formula	space group	system	functional	result	measured
Bi$_2$S$_3$	P$\bar{3}$c1, No. 165	-	HSE06	theoretical band gap 1.41 eV	Bi2S3 (phase not stated): band gap = 1.3 eV (direct, approximate)
InAs3O6	P-1	-	HSE06	theoretical least direct gap 4.40 eV; theoretical band gap with spin-orbit coupling 4.36 eV; density 3.93 g/cm³; energy above competing phases 80 meV/atom	-
BiMgCaI	R$\bar{3}$m, No. 166	-	r2SCAN+rVV10	shear modulus 13 GPa; Young's modulus 33 GPa	-
GaNaO$_2$	Pnma, No. 62	-	DD-RSH-CAM with spin-orbit coupling	theoretical band gap 6.53 eV	-
HgZn$_2$Se$_3$HCl	P2$_1$/m, No. 11	-	HSE06+D3	volume 22.5 Å³ per atom	-
Be$_{31}$CdTe$_{32}$	P$\bar{4}$3m, No. 215	-	r2SCAN	formation energy -0.46 eV per atom	-
BaAg2SiS4	I222	elements: metals	r2SCAN+rVV10	energy of the cheapest swap of two unlike atoms 1.47 eV	-
Co3SiN4	Pmn21	(010) surface	r2SCAN	surface energy 1.37 J/m²	-
K3TaO4	Pmn21	-	r2SCAN	net magnetic moment 0.00 μB per atom	-
VTiGe	I4/mmm, No. 139	-	r2SCAN	largest atomic moment 0.75 μB; magnetisation 0.00 T; size of the spin polarisation at Fermi level 0.00 %; lead of parallel spins over the best other order -9 meV per magnetic atom	-
MgPtO2(OH)2	C2/m	-	r2SCAN	theoretical band gap 2.20 eV	-
Be$_4$PoSe$_3$	P3m1, No. 156	-	r2SCAN+rVV10	volume 19.0 Å³ per atom	-
TeSe$_2$	Pbca, No. 61	-	r2SCAN+rVV10	net magnetic moment 0.00 μB per atom	-
Zn4PS2Cl	I-42m	-	r2SCAN	formation energy -0.82 eV per atom	-
PtFe$_2$	Cmmm, No. 65	-	r2SCAN	formation energy -0.22 eV per atom	-
NaBa$_4$C$_{12}$H$_8$	P3m1, No. 156	-	r2SCAN+rVV10	density 3.60 g/cm³; cohesive energy 5.15 eV/atom; states at Fermi level 0.086 per eV per atom	-
Pd$_3$IrY$_3$	R$\bar{3}$, No. 148	(14$\bar{5}$0) surface plane	r2SCAN	surface energy 1.35 J/m²	-
O3-CoO$_2$	-	-	r2SCAN+U+rVV10	volume 9.9 Å³ per atom	CoO2 (Cm): volume = 10.12 Å³/atom (diffraction)
HfTiO4	I-4m2	-	r2SCAN	net magnetic moment 0.00 μB per atom	-
CdHgS$_2$	P3m1, No. 156	-	an optimally tuned hybrid (PBE-based, with a spin-orbit correction)	theoretical excess of the least direct gap over the band gap, by the optimally tuned hybrid 0.00 eV	-
IrB2	C2/m	-	r2SCAN	volume 9.4 Å³ per atom	-
Ta4Ru5Rh	C2/m	-	r2SCAN	net magnetic moment 0.00 μB per atom	-
wurtzite LiF	P6$_3$mc, No. 186	-	r2SCAN	theoretical band gap 8.58 eV	LiF (NaCl structure, Fm-3m): band gap = 13.6 eV
BeLi$_2$GeTe$_4$	I$\bar{4}$, No. 82	-	r2SCAN+rVV10	shear modulus 15 GPa; Young's modulus 39 GPa	-
Ir$_2$MgSc	Fm$\bar{3}$m, No. 225	(210) surface plane	r2SCAN	surface energy 2.21 J/m²	-
Y3Ta7O22	P312	-	HSE06	theoretical band gap 5.31 eV	-
orthorhombic K₂ZnH₄ (potassium tetrahydridozincate)	Pnma	-	r2SCAN	shear modulus 13 GPa; Young's modulus 32 GPa	-
Zr$_{16}$O$_7$N$_{17}$	P1, No. 1	(111) surface plane	r2SCAN	surface energy 1.34 J/m²	-
CuNb$_3$	P4/nmm, No. 129	-	r2SCAN	shear modulus 40 GPa; Young's modulus 110 GPa	-
Dy2O3	Ia-3	-	HSE06	bulk modulus in HSE06 153 GPa; shear modulus in HSE06 69 GPa; Young's modulus in HSE06 180 GPa	bulk modulus = 149.51 GPa (Mn2O3 type, polycrystal, 298 K, isothermal, resonance), shear modulus = 64.4 GPa (Mn2O3 type, polycrystal, 298 K, resonance), Young's modulus = 170.5 GPa (ceramic, pore-free)
YCsTe$_2$	R$\bar{3}$m, No. 166	(10$\bar{1}$4) surface plane	band alignment in G0W0 (on r2SCAN's bands)	ionisation energy by G0W0 5.36 eV; electron affinity by G0W0 at the most stable face 2.76 eV	-
Au$_{12}$Ta	Im$\bar{3}$, No. 204	(110) surface plane	RPBE	adsorption energy of CO by RPBE -0.77 eV	-